Formula	Symmetry	System	Theory	Remark	Result	expt.
CoPd<sub>2</sub>Au<sub>2</sub>Cu	Pm	+2% biaxial strain in the (001) plane	DFT-PBE	doubtful	N(E) within ~0.2 eV of E<sub>F</sub> 0.872 states/eV per atom	-
MgCoGeO<sub>4</sub>	Imma	-0.5% biaxial strain in the (010) plane	DFT (LDA)	-	net magnetic moment μ 0.00 μB/atom	-
GeSb<sub>2</sub>S<sub>4</sub>	R3m	+1% uniaxial strain along [0001], other dimensions held	LAK	-	conduction-band effective mass 0.28 m_0	-
PtSe2	-	sheet, on the lattice of PtS2	DFT-PBEsol	-	calculated minimum direct band gap 1.289 eV	-
SrTlVO4	P212121	-	PBE+U	-	cell volume per atom 16.6 Å³/atom	volume 15.83 Å³/atom (diffraction)
4H-Si	P63/mmc	+1% biaxial strain in the (11-20) plane	DFT-PBE	-	hole effective mass (harmonic mean over directions) 0.276 m_0; strain-induced change in total energy 2.492 meV/atom; mean biaxial stress (tension positive) 1.993 GPa	unstrained Si (Fd-3m): hole mass 0.5 m_e (density-of-states)
YSc2InN4	P2/m	-1% uniaxial strain along [001]	DFT-PBE	doubtful	average electronic part of the relative permittivity 10.08; zero-frequency electronic refractive index (directional average) 3.175	-
Y<sub>2</sub>ZnO<sub>4</sub>	R3m	-	WC	-	calculated band gap 2.19 eV	-
InBPSb	R3m	-	PET-OMat-S+D3(BJ) (machine-learned potential)	-	bulk modulus K 72 GPa	-
W<sub>2</sub>Ge	Ibam	-	AM05	-	N(E) within ~0.4 eV of E<sub>F</sub> 0.669 states/eV per atom	-
cesium copper trichloride	P6<sub>3</sub>/mmc	-	DFT-PBEsol	-	net magnetic moment μ 0.20 μB/atom	-
CuAlSi<sub>2</sub>N<sub>4</sub>	I-4	-	PET-OMAD-S+D3(BJ) (machine-learned potential)	-	formation energy -1.11 eV atom⁻¹	-
KRbH2	P4/mmm	-	DFT-HSE06	-	calculated minimum direct band gap 4.549 eV	-
ordered Cd<sub>0.75</sub>Zn<sub>0.25</sub>Se	P3m1	-2.25% biaxial strain in the (0001) plane	PBE+D3(BJ)	-	conduction-band effective mass 0.07 m_0	-
cubic perovskite cesium cadmium fluoride	-	-	SCAN	-	formation energy -2.72 eV atom⁻¹	-
low quartz (silica)	-	-	DFT-PBEsol	-	energy relative to the I-4m2 phase -23.70 meV/atom	-
Fe<sub>2</sub>PtPd	I4/mmm	-	DFT-PBEsol	-	lattice parameter a 3.790 Å; c-axis length 7.399 Å; volumetric mass density 12.91 g/cc; average nearest-neighbor distance 2.648 Å	-
ordered WS<sub>0.5</sub>Se<sub>1.5</sub>	P-3m1	-	r²SCAN+rVV10	-	calculated minimum direct band gap 1.654 eV	-
B2CS	R3m	-	DFT (LDA)	-	conduction-band effective mass 0.35 m_0	-
ReCl6	R-3	-3% uniaxial strain along [0001]	WC	-	N(E) within ~0.2 eV of E<sub>F</sub> 0.603 states/eV per atom; spin polarisation near the Fermi level 68.08 %; highest spin moment of any atom 0.708 μ_B	-
WMo<sub>2</sub>VSe<sub>8</sub>	P-6m2	+1% biaxial strain in the (0001) plane	DFT-PBE	-	N(E) within ~0.4 eV of E<sub>F</sub> 0.146 states/eV per atom; spin polarisation near the Fermi level -27.14 %; highest spin moment of any atom 1.156 μ_B	-
PtPd<sub>3</sub>Si<sub>4</sub>	R3	on the lattice of PtNi3Si4	DFT-r2SCAN	-	N(E) within ~0.2 eV of E<sub>F</sub> 0.325 states/eV per atom	-
L10 NiFe	-	-1% biaxial strain in the (001) plane	DFT-PBE	-	wavenumber of the lowest-lying optical phonon at the Brillouin zone centre (negative if imaginary) 202.8 1/cm	-
CrGa<sub>4</sub>	Immm	-	PET-OMat-S (machine-learned potential)	not the ground state	formation energy 0.14 eV atom⁻¹	-
ordered Sn<sub>0.25</sub>Ge<sub>0.75</sub>S	C2/m	-	PBE0	-	calculated band gap 0.19 eV	Sn0.25Ge0.75S (Pnma): band gap 1.4 eV (nanostructure, diffuse reflectance)
LuAP	R3m	-	DFT-HSE06	-	calculated band gap 5.55 eV	-
Cu<sub>2</sub>ZrWO<sub>6</sub>	R-3	-	DFT-PBE	doubtful: it includes the strain energy of another functional's geometry	formation energy -1.90 eV atom⁻¹	-
SnSi2O6	C222	-	DFT-PBEsol	-	volumetric mass density 3.057 g/cc; average nearest-neighbor distance 1.661 Å; lattice parameter a 5.240 Å; cell length b 9.543 Å; c-axis length 5.883 Å; ⟨d⟩ from the Sn site to its 4 NNs 1.924 Å	-
zirconia	P4<sub>2</sub>/nmc	at 3 GPa	DFT-r2SCAN	-	wavenumber of the lowest-lying optical phonon at the Brillouin zone centre (negative if imaginary) 121.1 1/cm; average electronic part of the relative permittivity 5.092; zero-frequency electronic refractive index (directional average) 2.256; Δn (n<sub>e</sub> − n<sub>o</sub>) -0.119	ZrO2 (phase not stated) at ambient pressure: size of the birefringence 0.07; ZrO2 (tetragonal, P42/nmc): refractive index 2.05 (film, visible region, approximate); ZrO2 (tetragonal, P42/nmc) at ambient pressure: electronic permittivity 4.9 (orientation average)
Mg<sub>2</sub>CdZn<sub>5</sub>O<sub>8</sub>	R3m	+1.5% biaxial strain in the (0001) plane	DFT-PBE	-	strain-induced change in total energy 3.076 meV/atom; mean biaxial stress (tension positive) 3.064 GPa	-
Ti<sub>4</sub>IrNi<sub>3</sub>Si<sub>4</sub>	Pm	-	MACE-MPA-0 (machine-learned potential)	-	bulk modulus K 167 GPa	-
lead aluminate	Cc	on the lattice of PbGa2O4	MS2	-	calculated minimum direct band gap 4.129 eV	-